| crystal | space group | system | theory | remark | result | observed |
|---|---|---|---|---|---|---|
| Zr$_2$CN | R-3m, No. 166 | - | LAK | - | density of electronic states g(E) within roughly 0.4 eV on either side of the Fermi level 0.239 states/eV per atom | - |
| FeB-type HfSi | - | - | PBE | - | lowest zone-center optical phonon frequency (negative if imaginary) 106.6 cm^-1 | - |
| intermetallic FeNi$_2$Hg$_3$ | Fd-3m, No. 227 | - | PBE | - | lattice parameter a 11.66 Å | - |
| goethite (HFeO$_2$) | Pnma, No. 62 | +1.5% biaxial strain in the (001) plane, other dimensions held | PBE | not the ground state | net magnetization 1.15 μB/atom | - |
| PbSi5C6 | P31m | - | PBE+D3(BJ) | - | E$_{form}$ 0.03 eV atom⁻¹ | - |
| alpha′-InAg$_3$ | - | +1.6% biaxial strain in the (111) plane | PBE | - | lattice parameter a 4.254 Å; density ρ 9.462 g/cm^3; average nearest-neighbour interatomic distance 2.973 Å; minimum first-shell distance around Ag 2.973 Å; distance from silver to the furthest atom in its first coordination sphere 3.043 Å; perpendicular strain ε$_⊥$ along the (111) normal -1.956 % | unstrained InAg3 (Pm-3m): a = 4.144 Å (diffraction) |
| SnGeO$_2$ | P4/nmm, No. 129 | - | PW91 | - | theoretical E$_{gap}$ 0.44 eV | - |
| Cd3Mg4O7 | Imm2 | +0.5% uniaxial strain along [010] | mBJ | - | electron effective mass 0.41 m_e | - |